## A15 V$_{3}$Ge, biaxially strained by -4.5% in the (001) plane
r2SCAN results
volume: 12.6 Å³ per atom
observed: unstrained V3Ge (Pm-3n): volume 13.48 Å³/atom (diffraction)

## WSe$_{2}$, 2D form
vdW-DF2 results
ionization energy: 5.51 eV

## cubic SrTiO$_{3}$
B3LYP results
calculated smallest direct gap: 3.910 eV
observed: smallest direct gap 3.85 eV (spectroscopic ellipsometry at room temperature)

## InAl$_{2}$Sb$_{2}$As (space group P3m1, trigonal)
PBEsol+D3(BJ) results
remark: doubtful: the gap is so narrow that the bands may be inverted
hole mass (harmonic mean over directions): 0.086 m_e